{"formula": "TlTmSe2", "sg": "R-3m", "xc": "r2SCAN+rVV10", "remark": "4f moments left out", "net spin moment [μB per atom]": 0.00}
{"formula": "lutetium borate", "sg": "Pnma, orthorhombic", "xc": "DFT-HSE06", "calculated Eg [eV]": 6.70}
{"formula": "Br3I2Ta", "sg": "C2/m, monoclinic", "xc": "r2SCAN+rVV10", "net spin moment [μB per atom]": 0.00}
{"formula": "HfRuTe", "sg": "F-43m, cubic", "xc": "DFT-r2SCAN", "mass density [g/cm^3]": 11.02, "energy relative to the most stable decomposition products [meV/atom]": 65, "cohesive energy (E_coh) [eV per atom]": 5.70}
{"formula": "Mn3Sb2As", "sg": "P63/mmc", "xc": "DFT-r2SCAN", "V/N [Å³/atom]": 20.3}
{"formula": "SiP2O7", "sg": "P63/m", "xc": "DFT-HSE06", "calculated Eg [eV]": 8.22}
{"formula": "BiLuO3", "sg": "Pnma, orthorhombic", "xc": "r2SCAN+rVV10", "V/N [Å³/atom]": 14.2}
{"formula": "AlO6ReRu", "sg": "P4_2nm, tetragonal", "xc": "DFT-r2SCAN", "constant-volume dP/dT at 300 K calculated with the r2SCAN functional [MPa/K]": 3.15}
{"formula": "Na2CoCrO4", "sg": "Imma", "xc": "DFT-r2SCAN", "formation enthalpy [eV per atom]": -1.89}
{"formula": "Mn4Rh4C", "sg": "P4/mmm", "xc": "DFT-PBE", "net spin moment [μB per atom]": 0.00}
{"formula": "KNa3WO5", "sg": "C2/m", "xc": "r2SCAN+rVV10", "mass density [g/cm^3]": 4.29, "energy relative to the most stable decomposition products [meV/atom]": 8, "cohesive energy (E_coh) [eV per atom]": 4.88}
{"formula": "As2Sc2Se2Zr", "sg": "C2/m, monoclinic", "xc": "r2SCAN+rVV10", "mass density [g/cm^3]": 5.10, "energy relative to the most stable decomposition products [meV/atom]": 64, "cohesive energy (E_coh) [eV per atom]": 5.29, "density of states at the Fermi level [per eV per atom]": 0.14}
{"formula": "BaMgZr2Se6", "sg": "P-31m", "xc": "r2SCAN+rVV10", "net spin moment [μB per atom]": 0.00}
{"formula": "Cr3SBr7", "sg": "P3m1", "xc": "r2SCAN+rVV10", "net spin moment [μB per atom]": 0.82}
{"formula": "IrNaTe2", "sg": "R-3m, rhombohedral", "xc": "DFT-HSE06", "calculated direct gap Eg^dir [eV]": 1.60}
{"formula": "Sb2SrZn2", "sg": "Pnma, orthorhombic", "xc": "DFT-HSE06", "calculated direct gap Eg^dir [eV]": 0.64, "expt.": "Sb2SrZn2 (P-3m1): band gap = 0.27 eV (polycrystal, thermal gap from the Seebeck maximum)"}